Volume: theory against experiment

Pb4O(BO3)(PO4) (P21/c). Calculations give 14.93 Å³/atom with r2SCAN+rVV10 and 15.34 Å³/atom with r²SCAN. Experiment gives 15.17 Å³/atom (296 K, diffraction).

TaNi2Te2 (Pnma). Calculations give 20.72 Å³/atom with GGA-PBE, 20.78 Å³/atom with r²SCAN and 19.77 Å³/atom with r2SCAN+rVV10. In the lab it is 19.68 Å³/atom (diffraction).

cubic CsPbBr3 (Pm-3m). Calculations give 40.59 Å³/atom with GGA-PBEsol, 38.58 Å³/atom with LDA and 43.34 Å³/atom with GGA-PBE. Measurements give 40.45 Å³/atom (diffraction).

C15H15Cl5Cu5N3S3 (Cm). Calculations give 11.99 Å³/atom with r2SCAN+rVV10. In the lab it is 12.72 Å³/atom (298 K, diffraction).

CsZn4(BO3)(PO4)2 (P21/m). Calculations give 14.7 Å³/atom with r²SCAN. Experiment gives 14.74 Å³/atom (296 K, diffraction).

Ag3CrO4Cl (P4/nmm). Calculations give 15.83 Å³/atom with r²SCAN, 16.53 Å³/atom with GGA-PBE and 14.53 Å³/atom with LDA. Measurements give 16.10 Å³/atom (293 K, diffraction).

KLiMoO4·H2O (Pbca). Calculations give 13.04 Å³/atom with r²SCAN. Experiment gives 13.18 Å³/atom (293 K, diffraction).

Tl2BiP2S7 (C2/c). Calculations give 26.63 Å³/atom with r²SCAN, 27.68 Å³/atom with HSE06 and 25.91 Å³/atom with r2SCAN+D4. Experiment gives 25.30 Å³/atom (175 K, diffraction).

AuCd (P31m). Calculations give 18.81 Å³/atom with r²SCAN. Experiment gives 18.32 Å³/atom (diffraction).

C8H24F6N7NiP (P-1). Calculations give 8.12 Å³/atom with r2SCAN+rVV10. In the lab it is 9.01 Å³/atom (293 K, diffraction).

Ce2RhIn8 (P4/mmm). Calculations give 24.85 Å³/atom with GGA-PBE and 24.5 Å³/atom with r²SCAN. Experiment gives 24.25 Å³/atom (298 K, diffraction).

Ba4GaON3 (Pbca). Calculations give 21.27 Å³/atom with r²SCAN. In the lab it is 22.03 Å³/atom (293 K, diffraction).